First-principles data

* Ga7P3As2Sb2 (R3m, rhombohedral), +3.6% [11-20]/[0001] shear strain: GFN1-xTB (tight binding) strain energy E_s 2.192 meV per atom, τ_shear 0.802 GPa
* ordered HgBr1.25Cl0.25I0.5 (Fmm2, orthorhombic): HISS calculated E_g 2.35 eV
* BaAu2GaGe (I-4m2, tetragonal), biaxially strained by -2.25% in the (110) plane, cell otherwise fixed: SevenNet-0 (machine-learned potential) strain energy E_s 11.03 meV per atom, average in-plane normal stress (+ tensile, − compressive) -3.470 GPa
* BaAsO3 (Fm-3m, cubic): DFT (r2SCAN) crystal density 6.608 g/cm³, mean nearest-neighbor separation 2.106 angstrom, unit cell dimension a 8.058 angstrom, ⟨d_NN⟩ (As site, 6-fold coordination) 2.014 angstrom
* Sr2MgCu (P4mm, tetragonal): DFT (r2SCAN) (remark: doubtful) room-temperature resistivity 24.2 uOhm cm
* ordered CsFe2Se1.5S0.5 (Amm2, orthorhombic): SevenNet-l3i5 (machine-learned potential) (remark: without LO-TO splitting) highest optical phonon frequency at Γ 369 1/cm
* CuBC4N4 (P-43m), -3% uniaxial strain along [001]: optB88-vdW calculated E_g 3.28 eV
* TaCu2In (Fm-3m), +2% biaxial strain in the (110) plane: DFT (r2SCAN) mean density of states in a window of roughly ±0.2 eV centred on E_F 0.443 states/eV per atom, mean Fermi velocity ⟨v_F⟩ 3.866 10⁵ m/s, strain energy E_s 8.266 meV per atom, average in-plane normal stress (+ tensile, − compressive) 4.317 GPa
* SrNiAuZn2 (Cmcm, orthorhombic): vdW-DF3-opt1 average volume per atom 19.0 Å³ per atom
* EuC2 (I4/mmm), +3% biaxial strain in the (001) plane: HSE12 average volume per atom 19.6 Å³ per atom [measured: unstrained EuC2 (C2/c): volume 18.70 Å³/atom (298 K, diffraction)]
* YScInN3 (P2/m, monoclinic): MACE-MPA-0 (machine-learned potential) formation enthalpy -1.09 eV atom⁻¹
* SrSnO3 (Imma), +0.75% shear strain between [010] and [100]: DFT (r2SCAN) strain energy E_s 0.127 meV per atom, τ_shear 0.413 GPa
* Mg2GeZnO4 (Pmm2, orthorhombic), at the lattice parameters of Mg2SnZnO4: SCAN0 calculated smallest direct gap 4.247 eV
* ordered Mg0.5Hg0.5Te (Pmn21, orthorhombic): BLYP (remark: without LO-TO splitting) highest optical phonon frequency at Γ 230 1/cm
* AgInSe (Cmcm, orthorhombic): PET-MAD-S 1.6 (machine-learned potential) (remark: doubtful: it relaxed to a cell whose proportions differ from the given one's by over 8%) formation enthalpy -0.15 eV atom⁻¹
* MgCuP (P4/nmm, tetragonal): PET-OMAD-S (machine-learned potential) (remark: without LO-TO splitting) highest optical phonon frequency at Γ 374 1/cm
* Al5N2P3 (R3m, rhombohedral): hybrid DFT (HSE06) formation enthalpy -0.68 eV atom⁻¹
* HgNO2 (mercury(I) nitrite) (P21/c, monoclinic): rVV10 (remark: without LO-TO splitting) highest optical phonon frequency at Γ 1309 1/cm
* ordered PbSe0.8Te0.2 (R-3m, rhombohedral), -1% (0001) biaxial strain: HISS+SOC strain energy E_s 1.556 meV per atom, average in-plane normal stress (+ tensile, − compressive) -0.792 GPa
* WVS2Se2 (P-6m2, hexagonal): r2SCAN+D3(BJ) average volume per atom 19.0 Å³ per atom
* WRu4Al3 (P4/mmm, tetragonal): MS0 average volume per atom 13.6 Å³ per atom
* MoIr7 (Fm-3m, cubic): DFT-LDA calculated E_g 0.00 eV
* NbTa2Mo3 (Cmm2, orthorhombic): DFT (r2SCAN) room-temperature resistivity 11.0 uOhm cm
* Ba2CdSbO6 (Fm-3m, cubic): SevenNet-0 (machine-learned potential) polycrystalline longitudinal elastic wave velocity v_l 5.047 km s⁻¹, v_t (polycrystal) 2.691 km s⁻¹, Debye temperature derived from elastic moduli 358.9 K
* LaLiO2 (P63/mmc, hexagonal): DFT-LDA (remark: doubtful: it includes the strain energy of another functional's geometry) formation enthalpy -3.01 eV atom⁻¹
* NbS2Br2 (P-1, triclinic): HSE06+D3(BJ) lowest zone-centre optic mode frequency (negative when imaginary) 76.60 1/cm
* Lu2PdPtP2 (Cm, monoclinic): SevenNet-0 (machine-learned potential) average volume per atom 18.3 Å³ per atom
* B4PAsSb2 (Amm2): r2SCANh calculated E_g 1.31 eV
* CaZnW2O8 (I-4, tetragonal): DFT (PBEsol) (remark: doubtful: the cell and its end members may not have kept one structure) enthalpy of mixing ΔH_mix from the I41/a end members CaWO4 and ZnWO4 29.37 meV per atom
* Ru2MnGa (Fm-3m), on the lattice of Co2MnGa: DFT (r2SCAN) (remark: without LO-TO splitting) highest optical phonon frequency at Γ 325 1/cm
* Ag2AlBS4 (I-4, tetragonal), biaxially strained by +1.5% in the (001) plane, cell otherwise fixed: mTASK calculated E_g 3.54 eV
* In3Al3Sb2As4 (P3m1, trigonal): rMS-RPBEl average volume per atom 28.4 Å³ per atom